Computed values

| crystal | symmetry | case | method | result | lab value |
|---|---|---|---|---|---|
| YScN2 | P4/mmm | (110) surface, 7.0 Å film | HSE06 | calculated smallest direct gap 1.103 eV | - |
| PbI2 | P42/mnm | - | GGA-PBEsol | volume 44.9 Å³/atom | PbI2 (R-3m): volume = 41.84 Å³/atom (diffraction) |
| SiGe | Imm2 | In_Si center (site 1 of 3), 1 out of 15 | PET-MAD-S 1.6 (machine-learned potential) | substitution energy 0.61 eV | - |
| MgSnN2 | P3m1 | (11-20) surface, 8.6 Å film | GGA-PBE | surface energy 1.27 J/m2 | - |